According to r2SCAN meta-GGA, KO4Cl (F-43m) (at 4.5 GPa) has a cell volume per atom of 14.8 Å3/atom. In the lab, KO4Cl (F-43m) at ambient pressure shows a volume of 17.37 Å³/atom (diffraction).
According to DFT (PBEsol), Cd₃PSb (Pmm2) has a cell volume per atom of 26.2 Å3/atom.
According to RPBE, CdZn3SeTe3 (Pmm2) has a cell volume per atom of 31.9 Å3/atom.
At the DFT (PBE) level, MgGeN2 (P3m1) (-0.8% uniaxial strain along [0001]) shows a cell volume per atom of 12.3 Å3/atom.
According to PBEsol+D3, 2H-AsGa (ε_biax = -3% in the (0001) plane) has a cell volume per atom of 21.6 Å3/atom. As measured, unstrained AsGa (F-43m) has a volume of 22.59 Å³/atom (diffraction).
At the r2SCAN meta-GGA level, PbSe₂Te₂Zn₃ (Pm) shows a cell volume per atom of 28.9 Å3/atom.
According to r2SCAN meta-GGA, LaNb₂O₈Y (P2) (ε_biax = -0.75% in the (100) plane) has a cell volume per atom of 12.9 Å3/atom.
At the DFT (PBEsol) level, Mo₅N₇W₂ (P6̄m2) shows a cell volume per atom of 10.0 Å3/atom.
At the DFT (PBE) level, theta-CuGa₂ shows a cell volume per atom of 17.3 Å3/atom. Measurements on CuGa2 (P4/mmm) find a volume of 15.59 Å³/atom (diffraction).
According to r2SCAN meta-GGA, Ti3Hf (P63/mmc) has a cell volume per atom of 18.6 Å3/atom.
At the MACE-MPA-0 (machine-learned potential) level, As₃BGa₂ (Imm2) (ε_biax = -2% in the (010) plane) shows a cell volume per atom of 19.7 Å3/atom.
According to DFT (PBEsol), CoAg2NiAl4 (I4mm) has a cell volume per atom of 13.6 Å3/atom.
According to PET-OMAD-S+D3(BJ) (machine-learned potential), Bi₂SbSe₃ (P3m1) (ε_biax = -1% in the (0001) plane) has a cell volume per atom of 26.6 Å3/atom.
At the PET-MAD-S 1.6 (machine-learned potential) level, As₂Mg₄O₉ (P3̄c1) shows a cell volume per atom of 9.8 Å3/atom.
According to SCAN, AsCdClMg (P6̄m2) has a cell volume per atom of 25.1 Å3/atom.
At the DFT (PBE) level, Nb2O5 (I4/mmm) shows a cell volume per atom of 19.3 Å3/atom. Measurements on Nb2O5 (C2/c) find a volume of 11.91 Å³/atom (diffraction).
At the DFT (PBEsol) level, B1 AgCl (at 1 GPa) shows a cell volume per atom of 19.9 Å3/atom. Experiment gives AgCl (Fm-3m) at ambient pressure a volume of 21.33 Å³/atom (diffraction).
At the DFT (PBE) level, Mn₂Ni₄PdPt (Pmmm) shows a cell volume per atom of 12.7 Å3/atom.
According to PET-OMat-S (machine-learned potential), wurtzite CdO has a cell volume per atom of 17.1 Å3/atom. Experimentally, CdO (Fm-3m) has a volume of 12.94 Å³/atom (diffraction).
At the PBE+D3 level, BiCl₂Cu₃P₂ (Fmm2) shows a cell volume per atom of 20.4 Å3/atom.
At the DFT (PBEsol) level, GeInSb₃SnTe₈ (Pm) shows a cell volume per atom of 29.5 Å3/atom.
At the MACE-MPA-0 (machine-learned potential) level, InLi₂Ni (F4̄3m) shows a cell volume per atom of 15.1 Å3/atom.
According to DFT (PBEsol), BGa₃P₄ (R3m) has a cell volume per atom of 18.2 Å3/atom.
According to r2SCAN meta-GGA, ordered Sn₁.₅Ge₁.₅N₄ (C2) (+0.5% axial strain in the [100] direction) has a cell volume per atom of 13.1 Å3/atom.